CdAlSbSe (Pmn21); r²SCAN+rVV10; density: 4.95 g/cm³; energy above competing phases: -12 meV/atom; cohesive energy: 3.15 eV/atom
YGaAl$_2$ (P4/mmm, #123); DFT (r2SCAN); volume: 19 Å³/atom
As$_2$TeO$_8$ (P2$_1$/c, #14); hybrid DFT (HSE06); calculated least direct gap: 3.34 eV; calculated band gap with spin-orbit coupling: 3.35 eV; density: 5.47 g/cm³; energy above competing phases: 54 meV/atom
Li$_2$LaGaSe$_4$(100) surface (I-42m, #121); DFT (r2SCAN); ionization energy: 6.7 eV
wollastonite (calcium metasilicate) (P-1, #2); hybrid DFT (HSE06); calculated band gap: 6.7 eV
beta-diantimony trioxide; r²SCAN+rVV10; volume: 16 Å³/atom; vs observed: volume = 16.56 Å³/atom (diffraction)
CdZn2TeBr4 (I-4m2); DFT (r2SCAN); formation energy: -0.9 eV/atom
TaVTc$_2$(211) surface (Fm-3m, #225); DFT (r2SCAN); surface energy: 3.3 J/m2
Zn2(BF4)As (Cc); r²SCAN+rVV10; volume: 16 Å³/atom
niobium dioxide (NbO$_2$) (P2$_1$/c, #14); optB86b-vdW; net magnetic moment: 0.0 μB/atom
PbSn$_2$S$_5$ (Cmcm, #63); r²SCAN+rVV10; net magnetic moment: 0.0 μB/atom
B$_3$O$_2$F$_5$ (P2$_1$, #4); DFT (r2SCAN) (remark: without LO-TO splitting); highest zone-center phonon frequency: 1456 cm-1